Comparing methods with experiment: volume

CuBr (P63mc). Calculations give 24.53 Å³/atom with GFN1-xTB (tight binding), 21.8 Å³/atom with PET-OMAD-S (machine-learned potential), 21.83 Å³/atom with DFT-PBEsol, 23.7 Å³/atom with DFT-PBE and 22.66 Å³/atom with MS2. In the lab it is 23.77 Å³/atom (diffraction).

pyrite-type RuS2 (Pa-3). Calculations give 15.26 Å³/atom with BEEF-vdW, 14.48 Å³/atom with DFT-PBEsol, 14.64 Å³/atom with PBE0, 15.02 Å³/atom with DFT-PBE and 14.62 Å³/atom with DFT-HSE06. Measurements give 14.72 Å³/atom (diffraction).

L10 NiMn (P4/mmm). Calculations give 13.36 Å³/atom with SOGGA11, 12.44 Å³/atom with DFT-PBE, 11.99 Å³/atom with DFT-r2SCAN, 11.31 Å³/atom with DFT (LDA) and 12.86 Å³/atom with DFT-HSE06. In the lab it is 11.89 Å³/atom (diffraction).

BaB6 (Pm-3m). Calculations give 11.04 Å³/atom with optB86b-vdW, 11.12 Å³/atom with DFT-PBE, 10.94 Å³/atom with DFT-PBEsol, 11.01 Å³/atom with PBE0 and 11.14 Å³/atom with revPBE0. Measurements give 11.11 Å³/atom (diffraction).